crystal & symmetry & theory & volume [Å³/atom] & experiment \\
\hline
CaAcOsO6 & P312 & r2SCAN & 15.3 & - \\
TbBO$_3$ & Ama2, no. 40 & r2SCAN & 11.9 & - \\
PtCu$_2$Zn$_8$ intermetallic & Imm2, no. 44 & r2SCAN & 13.9 & - \\
Ni2PtCu & I4/mmm & r2SCAN & 12.1 & - \\
rhombohedral RuAg₆Cl₁₂ & R3̄ & r²SCAN+rVV10 & 22.5 & - \\
LiGeBr$_3$ & R3c, no. 161 & r²SCAN+rVV10 & 27.6 & - \\
sodium lead ruthenium oxide (Na$_2$PbRu$_3$O$_8$) & R3m, no. 160 & r2SCAN & 13.0 & - \\
Zr$_2$Pd$_2$Ga$_3$ intermetallic & C2/m, no. 12 & r2SCAN & 17.1 & - \\
CuInZrTeSe$_2$ & Cmcm, no. 63 & r²SCAN+rVV10 & 24.9 & - \\
CaMgGeCl$_6$ & P4$_2$nm, no. 102 & r²SCAN+rVV10 & 25.1 & - \\
YFe2B2C & I4/mmm & r2SCAN & 11.4 & - \\
lithium zirconium arsenide (Li$_2$ZrAs$_2$) & P$\bar{3}$m1, no. 164 & r2SCAN & 18.6 & - \\
Li4MnW3O12 & P2 & r²SCAN+U & 11.0 & - \\
Sc$_4$AsSe$_4$ & I4/m, no. 87 & r2SCAN & 22.5 & - \\
Pt$_6$Cu$_5$Ga intermetallic & Immm, no. 71 & r2SCAN & 13.6 & - \\
cesium cadmium fluoride (Cs$_2$CdF$_4$) & I4/mmm, no. 139 & r2SCAN & 21.1 & - \\
magnesium nickel arsenide (Mg$_2$NiAs$_2$) & P6$_3$/mmc, no. 194 & r2SCAN & 17.1 & - \\
BaMg2Sb2 & I4/mmm & r²SCAN+rVV10 & 30.5 & BaMg2Sb2 (P-3m1): volume = 31.92 Å³/atom (diffraction) \\
lanthanum europium palladium silicide (LaEuPd$_4$Si$_4$) & P4/mmm, no. 123 & r2SCAN & 18.1 & - \\
Y$_3$Mg$_3$PtCuAg & P$\bar{6}$, no. 174 & r2SCAN & 22.1 & - \\
Mn3Pd12Sn & P4/mmm & r2SCAN & 15.2 & - \\
Ba2InZrO6 & P4/mmm & r2SCAN & 15.0 & - \\
Ti4CrSb2 & I4/mcm & r2SCAN & 19.1 & - \\
barium europium neptunium oxide (Ba$_2$EuNpO$_6$) & P2$_1$/c, no. 14 & r2SCAN & 16.9 & - \\
MnPd$_3$Cu$_4$ intermetallic & Immm, no. 71 & r2SCAN & 13.2 & - \\
CaInAl intermetallic & Pnma, no. 62 & r2SCAN & 24.7 & - \\
Dy$_5$Ga$_3$ intermetallic & I4/mcm, no. 140 & r2SCAN & 25.4 & volume = 25.57 Å³/atom (diffraction) \\
Rb$_3$Pu(AsO$_4$)$_2$ & C2/m, no. 12 & r2SCAN & 18.1 & - \\
VW5Ir6 & Immm & r2SCAN & 14.7 & - \\
Zr3FeSi3 & C2/m & r2SCAN & 16.7 & - \\
TaNb$_2$Ru$_5$ intermetallic & Pbam, no. 55 & r2SCAN & 15.2 & - \\
francium cerium copper telluride (FrCeCuTe$_3$) & Cmcm, no. 63 & r²SCAN+rVV10 & 35.8 & - \\